First-principles data

crystal & space group & system & measured & method & remark & result \\
\hline
TaS2 & - & sheet, two layers, turned 180°, S over a hollow & - & LDA & - & WF 6.3 eV \\
platinum(IV) selenide (PtSe$_{2}$) & - & 2D sheet, two stacked monolayers, same orientation, selenium above deeper-lying selenium & - & PET-OMAD-S+D3(BJ) (machine-learned potential) & - & bilayer binding energy 0.931 J m⁻² \\
sodium metatantalate (NaTaO$_{3}$) & Amm2 & - & NaTaO3 (Pnma): volume 11.74 Å³/atom (diffraction) & GGA-PBEsol & - & mean atomic volume 12 Å3/atom \\
Mg$_{2}$SeS & P4/mmm & 1/1 superlattice & - & PET-OMAD-S (machine-learned potential) & - & mean atomic volume 19 Å3/atom \\
MgFeS$_{2}$O$_{8}$ & C2/m & 1/1 superlattice & - & MACE-MPA-0 (machine-learned potential) & - & mean atomic volume 12 Å3/atom \\
Si$_{3}$Sn & P3m1 & - & - & MACE-MPA-0 (machine-learned potential) & - & mean atomic volume 24 Å3/atom \\
NiPtPd$_{2}$Si$_{4}$ & P-1 & 2/2 superlattice & - & GGA-PBE & - & volumetric mass density 8.306 g/cc; mean NN distance 2.392 Å; unit cell dimension a 5.553 Å; lattice constant b 6.000 Å; c-axis lattice parameter 6.948 Å; mean bond length at the Pt site for 10-fold coordination 2.653 Å \\
WS2 & - & sheet, two layers, parallel, S over S & - & rev-vdW-DF2 & - & CBM depth below vacuum 4.1 eV \\
HfZrW$_{2}$N$_{4}$ & P-6m2 & 2/2 superlattice & - & MACE-MPA-0 (machine-learned potential) & - & E$_{f}$ -0.8 eV atom⁻¹ \\
MgZnCd$_{2}$O$_{4}$ & P4/mmm & 1/1 superlattice & - & GGA-PBEsol & - & density of electronic states g(E) within roughly 0.4 eV on either side of the Fermi level 0.029 states/eV per atom \\
Mo$_{4}$S$_{3}$Se$_{4}$Te & P3m1 & - & - & GFN1-xTB (tight binding) & doubtful: it relaxed to a cell whose proportions differ from the given one's by over 8% & mean atomic volume 19 Å3/atom \\
In2AlGaO6 & R3 & 1 + 1 superlattice & - & SevenNet-l3i5 (machine-learned potential) & - & Hill-averaged shear modulus G$_{H}$ 77.75 GPa; modulus of elasticity (Hill average) 201.1 GPa; maximum zone-centre vibrational frequency of the computational cell 635.7 cm-1; ν$_{H}$ 0.293; polycrystalline longitudinal sound velocity 6.465 km/s; polycrystalline shear wave velocity 3.497 km/s \\
LaYBr$_{6}$ & P-6 & - & - & LDA & - & effective mass of electrons 1.74 m₀ \\
GeBi$_{2}$SeTe$_{3}$ & - & 2D sheet, bilayer, 0° twist, Se atop Bi & - & HSE03 & doubtful: the step to a band edge, which was taken from another method's bands, may not hold here & theoretical E$_{g}$ 0.0 eV \\
Hf$_{3}$Zr$_{3}$C$_{2}$N$_{2}$ & R32 & 1/1 superlattice & - & LAK & - & density of electronic states g(E) within roughly 0.4 eV on either side of the Fermi level 0.535 states/eV per atom \\
BST 50/50 (BaSrTi$_{2}$O$_{6}$) & P4mm & 1/1 superlattice & - & GGA-PBE & - & effective mass of electrons 0.64 m₀ \\
TiRuPtCu & Pmmm & - & - & GGA-PBEsol & - & volumetric mass density 12.51 g/cc; mean NN distance 2.602 Å; unit cell dimension a 3.524 Å; lattice constant b 3.830 Å; c-axis lattice parameter 4.010 Å; mean bond length at the Ru site for 12-fold coordination 2.681 Å \\
Hf$_{2}$SnSiO$_{8}$ & I-4m2 & - & - & MACE-MPA-0 (machine-learned potential) & - & mean atomic volume 12 Å3/atom \\
VSSe & - & 2D sheet, bilayer, 0° twist, Se atop V & - & PBE+D3(BJ) & - & unit cell dimension a 3.222 Å; mean NN distance 2.386 Å; thickness between the outermost atoms 9.079 Å; center-to-center interlayer distance 6.013 Å \\
YScIn & P3m1 & 4/4 superlattice & - & vdW-DF2 & doubtful & density of electronic states g(E) within roughly 0.4 eV on either side of the Fermi level 1.168 states/eV per atom \\
RuFe$_{2}$ & Fmmm & - & - & PW91 & - & theoretical E$_{g}$ 0.0 eV \\
LuTlPI & - & 2D sheet & - & LDA & - & theoretical minimum direct band gap 2.662 eV \\
In$_{6}$PNAs$_{4}$ & Pmm2 & 1/1 superlattice & - & SevenNet-l3i5 (machine-learned potential) & - & bulk elastic modulus 52 GPa \\
Fe$_{6}$NiPt & P4/mmm & 1/1 superlattice & - & rSCAN & doubtful: it includes the strain energy of another functional's geometry & E$_{f}$ -0.1 eV atom⁻¹ \\
CoPtPdNi & Pmmm & - & - & r2SCAN+rVV10 & doubtful: it includes the strain energy of another functional's geometry & E$_{f}$ 0.0 eV atom⁻¹ \\
PtS2 & - & sheet, two layers, parallel, S over S & - & r2SCAN+D3(BJ)+SOC & - & theoretical E$_{g}$ 1.7 eV \\
Sr2TiSnO6 & P4/mmm & - & - & GGA-PBEsol & doubtful & effective mass of electrons 0.64 m₀ \\
SnSSe & - & 2D sheet, 180°-twisted bilayer, Se-on-S stacking & - & rev-vdW-DF2 & - & bilayer binding energy 0.157 J m⁻² \\
YAgMg & P6$_{3}$/mmc & - & - & r²SCAN & - & E$_{f}$ -0.2 eV atom⁻¹ \\
MgI2 & - & sheet, two layers, parallel, I over a deeper I & - & PBE+D3(BJ) & - & CBM depth below vacuum 2.7 eV \\
Cd$_{2}$SSe & P3m1 & - & - & GGA-PBEsol & - & E$_{f}$ -0.6 eV atom⁻¹ \\
SnSiCS & - & 2D sheet & - & HSE03 & - & theoretical E$_{g}$ 1.1 eV \\